Calculated properties

[DFT (PBEsol)] triclinic RuP4(0 0 1) slab, thickness t = 11.7 Å: calculated bandgap = 0.2 eV; vs expt.: bulk RuP4 (h, triclinic, P-1): band gap = 0.64 eV (powder, 400 to 550 K, thermal gap, twice the resistivity activation energy, resistivity vs temperature)
[DFT (PBEsol)] trigonal InGaN2(11-20) slab (No. 156), thickness t = 8.4 Å: calculated bandgap = 0.8 eV; vs expt.: In0.5Ga0.5N (alloy, wurtzite, P63mc): band gap = 1.75 eV (film, 295 K, optical absorption)
[LDA+SOC] monoclinic SiGe (No. 4): calculated bandgap = 0.8 eV; vs expt.: Si0.5Ge0.5 (alloy, amorphous): optical gap = 1.43 eV (film, hydrogenated a-Si,Ge:H, about 50 at.% Ge, magnetron sputtered, Tauc plot)
[HSE06+D3(BJ)] β-Ge3N4(0001) slab (No. 176), thickness t = 4.7 Å: calculated bandgap = 1.3 eV